Na2Au (I4/mcm)
functional: DFT (r2SCAN)
minimum plasma energy ħω_p over all directions: 4.36 eV
highest Drude plasma frequency along any direction: 7.83 eV
r.m.s. velocity on the Fermi surface: 10.47 10⁵ m/s
ρ0λ: 16.2 10⁻¹⁶ Ω m²
resistivity–mean free path product along the most favorable axis: 9.7 10⁻¹⁶ Ω m²
highest ρλ among the transport axes: 24.6 10⁻¹⁶ Ω m²

Zr3Tc2Zn (P-3m1), wavelength: 633, thickness: 10
functional: DFT (PBE)
C*ab: 1
solar absorptance of a flat surface: 40 %
daylight transmittance at a film thickness of 10 nm: 14 %
hyperbolic bandwidth: 0.00 eV
reflectivity difference ΔR between polarisations at λ = 633 nm: 0 points
volume-normalized absorption cross-section of a small spherical particle in water, averaged over λ = 400–700 nm: 8.6 μm² per μm³

NaSrP (P-62m)
functional: a fit to the RPA's screening (on r2SCAN's bands)
inverse screening length μ: 1.15 Å⁻¹

VGeSb (P4/nmm)
functional: DFT (r2SCAN)
volume per atom: 17 A^3/atom

cubic lanthanum titanium trioxide
functional: DFT (r2SCAN)
enthalpy of formation: -3.5 eV per atom

RbAuO2 (Cmcm), temperature: 300
functional: Boltzmann equation in PET-MAD, on a structure that the potential relaxed and DFT didn't
off-diagonal fraction κOD/κL at 300 K (phonon Boltzmann transport, MLFF): 3 %
fraction of the scattering of heat-carrying phonons arising from four-phonon (4ph) processes at 300 K in a Boltzmann transport calculation with a machine learning interatomic potential (MLIP): 14 %
phonon mean free path at 50% cumulative lattice thermal conductivity at 300 K (BTE, machine-learning potential): 9.5 nm

Y2MgNi2 (Cmmm)
functional: DFT (PBE)
current spin polarisation (positive for majority spin): 0.0 %

NaBi3O4Br2 (Amm2)
functional: r2SCAN, for one domain at 0 K
magnitude of d33 along [001]: 2.3 pC/N

Sr3Pd2O5 (Immm)
functional: r2SCAN+rVV10
mass per unit volume: 6.37 g/cm³
decomposition energy (negative if stable): 30 meV/atom
cohesive energy: 5.05 eV per atom
density of states at the Fermi level: 0.06 per eV per atom

Li2CaGe2 (R-3m)
functional: the learned potential PET-MAD, at its own relaxed structure and not DFT's
V0 (MLIP-relaxed structure): 20.09 A^3/atom
formation energy from a machine learning potential at its own optimized geometries: -0.510 eV per atom
machine-learned force field energy above the hull of competing phases at MLFF-optimised geometries: 34 meV/atom

skutterudite Ge3Ir2S3
functional: DFT (r2SCAN)
mass per unit volume: 8.01 g/cm³
decomposition energy (negative if stable): -104 meV/atom
cohesive energy: 4.93 eV per atom
observed: IrGe1.5S1.5 (alloy, skutterudite-type): density 8.12 g/cm³ (298 K, X-ray diffraction)

NaLuO2 (R-3m)
functional: hybrid DFT (HSE06)
computed direct band gap: 5.69 eV

strontium orthotitanate (P4/mmm)
functional: DD-r2SCANH with spin-orbit coupling
DD-r2SCANH minimum direct gap minus fundamental gap: 0.00 eV

LaInSn2 (P4/mmm)
functional: DFT (r2SCAN)
ρ(300 K): 20 μΩ·cm

TlNbOF4 (P21/c)
functional: r2SCAN+rVV10
orientation-averaged dn/dp: 31.69 10⁻³ per GPa
maximum acousto-optic figure of merit M2 for longitudinal waves: 56 10⁻¹⁵ s³/kg
maximum Brillouin figure of merit n⁷p²/(ρv): 378 10⁻⁹ m² s/kg

LiGaSn2 (Imma)
functional: r2SCAN+rVV10
volume per atom: 24 A^3/atom

TlPt2S3 (P-3m1)
functional: r2SCAN+rVV10
lowest Γ-point optical vibrational wavenumber: 50 cm-1
highest zone-centre vibrational frequency including the LO shift: 356 cm-1

KGaGe2O6 (C222_1)
functional: DFT (r2SCAN)
volume per atom: 16 A^3/atom

Li3HgBi2 (P4/mmm)
functional: r2SCAN+rVV10
enthalpy of formation: -0.4 eV per atom

Ba2Cd2As3 (C2/m)
functional: r2SCAN+rVV10
electron effective mass for density of states calculations: 0.41 m0
effective electron mass mn* in the direction of lowest mass: 0.21 m0
effective electron mass mn* in the direction of largest mass: 1.97 m0
energy of the next band above the CBM at the same k-point, relative to the CBM: 0.50 eV
hole DOS mass: 1.10 m0
hole effective mass in the lightest direction: 0.19 m0

SrAl2SiO6 (Cmcm)
functional: DFT (r2SCAN)
volume per atom: 12 A^3/atom

alpha-RuP4 (P21/c)
functional: hybrid DFT (HSE06)
computed direct band gap: 1.61 eV
observed: band gap 0.38 eV (r, CdP4 type, powder, 300 to 500 K, thermal gap, twice the resistivity activation energy, resistivity vs temperature)

chalcopyrite AgInS2 (I-42d)
functional: DFT (r2SCAN)
electron band mass: 0.15 m0

ilmenite-type NaNbO3 (R-3)
functional: HSE06, on the structure from r2SCAN, of the electrons alone, at long wavelengths
refractive index from the HSE06 hybrid functional: 1.889
HSE06 birefringence: 0.352

cubic cadmium sulfide (F-43m)
functional: hybrid DFT (HSE06)
volume per atom: 26 A^3/atom
observed: volume 24.81 Å³/atom (diffraction)

SrYS2 (R-3m)
functional: r2SCAN, from the optical spectrum
plasma frequency of the conduction electrons: 4.52 eV

NaPS3 (Pm)
functional: r2SCAN+rVV10
magnetic moment: 0.0 Bohr magnetons per atom

CoNiAs2 (Pnnm)
functional: DFT (r2SCAN)
mass per unit volume: 8.05 g/cm³
decomposition energy (negative if stable): 36 meV/atom
cohesive energy: 4.01 eV per atom
density of states at the Fermi level: 0.47 per eV per atom

Ba4PdHg3 (Im-3m)
functional: r2SCAN+rVV10, from the optical spectrum
plasma frequency of the conduction electrons: 4.42 eV

Ba2As3P4Br (P2_1/m)
functional: r2SCAN+rVV10
enthalpy of formation: -0.9 eV per atom

CsRb2Ag3Sb2 (R3m), element: Rb
functional: r2SCAN, harmonic
minimum optical phonon frequency at q = 0 (r2SCAN, imaginary given as negative): 33 cm-1
highest q = 0 phonon frequency from the analytic part of the r2SCAN dynamical matrix: 195 cm-1
min. cell-doubling phonon freq. (r2SCAN, imaginary as negative): 17 cm-1
r2SCAN most negative phonon frequency (0 if no imaginary modes): 0 cm-1
maximum phonon frequency (r2SCAN): 200 cm-1
phonon DOS centroid (r2SCAN): 75 cm-1

lithium hexafluoroferrate (R3)
functional: DFT (PBEsol)
energy width W of the d bands nearest the Fermi level: 1.55 eV
maximum hopping amplitude t_max of the frontier d bands: 0.032 eV
on-site energy spread within the frontier d manifold: 1.40 eV